DFT results

Compound; Space group; System; Theory; Remark; Result; experimental value
BiSb3Se2Te4; Cm; sheet, 1 layer; PBE+D3(BJ); -; m_e* 0.10 m_0; -
BaFe2Al9; No. 191; -; DFT (PBEsol); -; calculated band-gap energy 0.00 eV; band gap 0 eV (hexagonal BaFe2Al9 type, metallic, no gap)
ordered Zr0.2Ti0.8N; No. 139; (1 1 0) slab, 6.4 Å film; PET-MAD-S 1.6 (machine-learned potential); -; γ_surf 1.29 J/m²; -
sinoite (Si2N2O); -; neutral interstitial Si (Si_i), 30-atom cell; DFT (PBEsol); -; "calculated largest spacing between adjacent energy levels near the Fermi level 2.250 eV; calculated electronic gap between occupied and empty levels 2.250 eV"; -
Cs4SnPb3I12; No. 229; -; optB88-vdW; doubtful: the cell and its end members may not have kept one structure; energy of mixing ΔE_mix (reference states: CsSnI3 and CsPbI3, both in space group Pm-3m) 0.570 meV per atom; -
zinc-blende BP; F-43m; (110) surface, 6.4 Å film; HSE06@PBE; -; calculated band-gap energy 1.43 eV; bulk BP (F-43m): band gap 2.1 eV
CuIn2; C2/m; -; DFT (PBE); -; smallest interatomic separation 2.721 Å; -
ordered GeTe0.25Se0.75; No. 160; -; DFT (PBE); -; calculated electronic gap between occupied and empty levels 0.110 eV; -
NiAs-type CrSb; -; (10-10) slab, 3.5 Å film; DFT (PBE); -; workfunction 4.78 eV; -
ordered Zr0.5Ti0.5Si2; No. 38; (0 1 0) slab, 7.2 Å film; DFT-LDA; doubtful: it includes the strain energy of another functional's geometry; γ_surf 2.24 J/m²; -
Ca2SbCl; No. 156; (11-20) slab, 4.6 Å film; HSE06@PBE; -; conduction band minimum below the vacuum level 2.46 eV; -
ordered In0.5Ga0.5As0.5Sb0.5; No. 160; (11-20) slab, 8.8 Å film; DFT (PBE); -; "average distance from each atom to its closest neighbor 2.578 Å; extent of the slab's atomic coordinates along the surface normal 7.204 Å; smallest interatomic separation 2.465 Å"; -
3C-SiC; F-43m; B substituting for C, 1 in 16; DFT (PBEsol); -; "unit-cell parameter a 4.379 Å; avg. dopant–NN distance (4 neighbors) 1.941 Å; change in cell volume per atom 1.392 %"; -
corundum-type In2O3; No. 167; (0001) slab, 9.8 Å film; r2SCAN meta-GGA; -; conduction band minimum below the vacuum level 4.63 eV; In2O3 (Ia-3): electron affinity 4.5 eV
InAl2SbAs2; No. 44; (1 0 0) slab, 6.3 Å film; DFT-LDA; -; conduction band minimum below the vacuum level 4.99 eV; -
HfFe6Ge6; No. 191; (10-11) slab, 7.5 Å film; DFT (PBEsol); not the ground state; workfunction 4.65 eV; -
rock-salt CaO; Fm-3m; (110) surface, 5.1 Å film; PBE+D3(BJ); -; valence band maximum below the vacuum level 3.26 eV; -
FeSe; P63/mmc; (10-10) surface, 12.9 Å film; DFT (PBEsol); -; "density of electronic states g(E) within roughly 0.2 eV on either side of the Fermi level 1.116 states/eV per atom; near-E_F spin polarization -37.08 %; largest on-site spin moment 2.193 μ_B"; -
InFeO3; P63/mmc; -; DFT-LDA; -; "unit-cell parameter a 3.260 Å; unit-cell edge length c 11.77 Å"; a = 3.327, c = 12.175 Å (296 K, diffraction)
MgHgZn4O6; No. 8; -; AM05; -; "directionally averaged hole effective mass (harmonic mean) 0.390 m_0; energy of mixing ΔE_mix (reference states: MgZn2O3 and HgZn2O3, both in space group Cm) 1.536 meV per atom"; -
AlGa5Se3S3; -; 2D sheet; PBE+D3; -; alloy formation energy referenced to the corresponding Ga2SeS and Al2SeS sheets -4.567 meV per atom; -
BiSbSTe2; No. 160; -; PET-OMAD-S+D3(BJ) (machine-learned potential); -; "arithmetic mean of the Voigt and Reuss shear moduli 23.84 GPa; Hill Young's modulus E_H 61.59 GPa; elastic stiffness constant C11 85.97 GPa; elastic stiffness constant C12 29.47 GPa; elastic stiffness constant C13 37.94 GPa; elastic stiffness constant C33 63.10 GPa"; -
BiSbTe2; No. 156; neutral Bi vacancy defect (Vac_Bi) (site 2 of 3), 36-atom cell; r2SCAN+D3(BJ); -; calculated electronic gap between occupied and empty levels 0.000 eV; -
diamond-cubic Ge; Fd-3m; -; RPBE; -; cell volume per atom 24.5 Å3/atom; volume 22.63 Å³/atom (diffraction)
ordered Sc0.5In0.5N; No. 123; (1 1 0) slab, 6.8 Å film; DFT (PBEsol); -; workfunction 3.90 eV; -
GeSi5; Imm2; -; GLLB-SC; -; calculated direct gap E_g,dir 1.508 eV; -
Sn4SSe2Te; Pm; sheet, 2 layers; HSE06@PBE; -; calculated band-gap energy 0.86 eV; -
Ge3Si7; Cm; Sn substituting for Ge (site 1 of 3), 1 in 9; rev-vdW-DF2; -; substitutional energy 0.52 eV; -
HfO2; No. 164; 2D sheet, 3 layers; SevenNet-l3i5+D3(BJ) (machine-learned potential); -; cleavage energy 0.38 J/m²; -
α-Ga2O3; No. 167; (0001) slab, 6.7 Å film; DFT (PBE); -; conduction band minimum below the vacuum level 4.17 eV; Ga2O3 (C2/m): electron affinity 4 eV (approximate)
ordered Hf0.5Ti0.5Ta2NbC4; No. 2; -; r2SCAN meta-GGA; -; "density of electronic states g(E) within roughly 0.4 eV on either side of the Fermi level 0.304 states/eV per atom; energy of mixing ΔE_mix (reference states: TiTa2NbC4 and HfTa2NbC4, both in space group C2/m) 3.466 meV per atom"; -
HfSnS4; Pc; (010) surface, 12.6 Å film; DFT (PBEsol); -; "average distance from each atom to its closest neighbor 2.491 Å; extent of the slab's atomic coordinates along the surface normal 11.91 Å; smallest interatomic separation 2.432 Å"; -